| compound | symmetry | method | remark | result | experiment |
|---|---|---|---|---|---|
| Ac₂O₂BrCl | P4mm | r2SCAN | - | orientationally averaged electronic relative permittivity εr,∞ 3.905; n_avg (long-wavelength limit, mean over directions) 1.976; ne − no -0.038 | - |
| AuCuO₄F₂ | C2 | PBE+D3(BJ) | doubtful | orientationally averaged electronic relative permittivity εr,∞ 7.962; n_avg (long-wavelength limit, mean over directions) 2.822 | - |
| Sr₂SnTiO₆ | P4mm | PBE | - | orientationally averaged electronic relative permittivity εr,∞ 4.732; n_avg (long-wavelength limit, mean over directions) 2.175; ne − no -0.049 | - |
| Rb4F2BrCl | P4/m | r2SCAN | - | orientationally averaged electronic relative permittivity εr,∞ 2.320 | - |
| wurtzite AlP | P63mc | PBE | - | orientationally averaged electronic relative permittivity εr,∞ 8.199 | AlP (sphalerite, F-43m): electronic permittivity = 7.5 (derived from refractive index measurements) |
| ScGa₂N₃ | Cmc2₁ | PBEsol | - | orientationally averaged electronic relative permittivity εr,∞ 6.236; n_avg (long-wavelength limit, mean over directions) 2.497 | - |
| Li₂BiSbO₆ | R3 | PBE | - | orientationally averaged electronic relative permittivity εr,∞ 4.301; n_avg (long-wavelength limit, mean over directions) 2.074 | - |
| Sc₃Y₂AlN₆ | C2 | PBE | - | orientationally averaged electronic relative permittivity εr,∞ 9.989 | - |
| Ca₂CrWO₈ | I-4m2 | PBE | - | orientationally averaged electronic relative permittivity εr,∞ 3.354 | - |
| spinel MgRh₂O₄ | Fd-3m | PBE | doubtful | orientationally averaged electronic relative permittivity εr,∞ 7.091 | - |
| Mg₃Zn₃Te₂Se₄ | Cm | PBEsol | - | orientationally averaged electronic relative permittivity εr,∞ 6.486; n_avg (long-wavelength limit, mean over directions) 2.547 | - |
| In2AlGaS3Se | Pm | PBEsol | - | orientationally averaged electronic relative permittivity εr,∞ 10.32; n_avg (long-wavelength limit, mean over directions) 3.212 | - |
| ScInGa₂O₆ | R3 | PBEsol | - | orientationally averaged electronic relative permittivity εr,∞ 4.641 | - |
| rock salt CsCl | - | PBE | - | orientationally averaged electronic relative permittivity εr,∞ 2.368; n_avg (long-wavelength limit, mean over directions) 1.539; ne − no 0.000 | refractive index = 1.534 (rock-salt, at 589 nm, high-temperature phase); CsCl (CsCl type, Pm-3m): electronic permittivity = 2.6 (infrared reflectivity oscillator fit) |
| Sn₂ZrTiO₆ | R3m | PBEsol | - | orientationally averaged electronic relative permittivity εr,∞ 6.909; n_avg (long-wavelength limit, mean over directions) 2.629; ne − no -0.177 | - |
| chalcopyrite ZnGeP₂ | - | PBE | doubtful | orientationally averaged electronic relative permittivity εr,∞ 12.19; n_avg (long-wavelength limit, mean over directions) 3.492 | electronic permittivity = 10.07 (chalcopyrite), refractive index = 3.1 (chalcopyrite, mid-infrared) |
| Ga₂Al₂P₃As | Cm | r2SCAN | - | orientationally averaged electronic relative permittivity εr,∞ 8.675; n_avg (long-wavelength limit, mean over directions) 2.945 | - |
| ScAlN₂ | Pmmn | LDA | doubtful | orientationally averaged electronic relative permittivity εr,∞ 8.126; n_avg (long-wavelength limit, mean over directions) 2.851 | - |
| Cs₂CdSeSO₆ | R3m | PBEsol | - | orientationally averaged electronic relative permittivity εr,∞ 3.319; n_avg (long-wavelength limit, mean over directions) 1.822; ne − no -0.137 | - |
| In2AlP2As | P3m1 | LDA | doubtful | orientationally averaged electronic relative permittivity εr,∞ 11.87; n_avg (long-wavelength limit, mean over directions) 3.445 | - |
| Ti₂GeO₆ | C222 | PBEsol | - | orientationally averaged electronic relative permittivity εr,∞ 3.234; n_avg (long-wavelength limit, mean over directions) 1.798 | - |
| NaLiSrGeS₄ | I-4 | PBEsol | - | orientationally averaged electronic relative permittivity εr,∞ 4.966; n_avg (long-wavelength limit, mean over directions) 2.228; ne − no -0.002 | - |
| alpha-NaH2N | Fddd | PBE+D3(BJ) | - | orientationally averaged electronic relative permittivity εr,∞ 2.563; n_avg (long-wavelength limit, mean over directions) 1.601 | - |
| cristobalite-type GeO₂ | P4₁2₁2 | PBE | - | orientationally averaged electronic relative permittivity εr,∞ 2.897; n_avg (long-wavelength limit, mean over directions) 1.702; ne − no -0.009 | GeO2 (P42/mnm): electronic permittivity = 4.4 (along c); GeO2 (amorphous): refractive index = 1.6; GeO2 (hexagonal, P3121): size of the birefringence = 0.04 |
| K2Se3 | Cmc21 | r²SCAN+D3(BJ) | doubtful | orientationally averaged electronic relative permittivity εr,∞ 5.752; n_avg (long-wavelength limit, mean over directions) 2.398 | - |
| CdHgPI | Pmm2 | PBEsol | doubtful | orientationally averaged electronic relative permittivity εr,∞ 8.561; n_avg (long-wavelength limit, mean over directions) 2.926 | - |
| normal spinel Al₂MgO₄ | - | PBE | - | orientationally averaged electronic relative permittivity εr,∞ 3.069; n_avg (long-wavelength limit, mean over directions) 1.752; ne − no 0.000 | electronic permittivity = 2.77 (300 K, infrared reflectance), refractive index = 1.72 (mean index) |
| Li2CdGeS4 | Pmn21 | PBEsol | - | orientationally averaged electronic relative permittivity εr,∞ 5.078; n_avg (long-wavelength limit, mean over directions) 2.253 | - |
| Li₆AsPO₈ | Pm | PBEsol | - | orientationally averaged electronic relative permittivity εr,∞ 2.713; n_avg (long-wavelength limit, mean over directions) 1.647 | - |
| BeCdSn2P4 | I-4 | PBE | doubtful | orientationally averaged electronic relative permittivity εr,∞ 12.19; n_avg (long-wavelength limit, mean over directions) 3.491 | - |
| LaOI | P4/nmm | PBE+D3(BJ) | - | orientationally averaged electronic relative permittivity εr,∞ 5.005; n_avg (long-wavelength limit, mean over directions) 2.237; ne − no -0.122 | - |
| tetragonal CaTiO3 | I4/mcm | PBEsol | - | orientationally averaged electronic relative permittivity εr,∞ 6.362; n_avg (long-wavelength limit, mean over directions) 2.522; ne − no 0.012 | CaTiO3 (Pnma): electronic permittivity = 5.7 (single crystal, infrared reflectivity fit); CaTiO3 (perovskite, optically isometric): refractive index = 2.38 (at 589 nm, stabilised by a few per cent calcium aluminate in solid solution); CaTiO3 (perovskite, orthorhombic, Pnma): size of the birefringence = 0.002 (single crystal, at 589 nm) |